First-principles data

[HLE16] orthorhombic Cu2GeSSe2 (Cmc2_1) (remark: doubtful): direction-averaged optical dielectric constant = 9.614, orientationally averaged refractive index in the long-wavelength limit = 3.101
[GW (G₀W₀@r2SCAN)] B3 calcium telluride: calculated energy gap = 4.58 eV; vs lab value: CaTe (Fm-3m): optical gap = 4.1 eV
[DFT-LDA] monoclinic Ti2SSe3 (Pm), under uniaxial strain of +1.5% in the [100] direction: density of states N(E) averaged over approximately EF ± 0.2 eV = 0.272 states/eV per atom
[GGA-PBEsol] tetragonal K2NaPO4 (I-4) (remark: doubtful): hole eff. mass (directional harmonic avg.) = 7.970 mₑ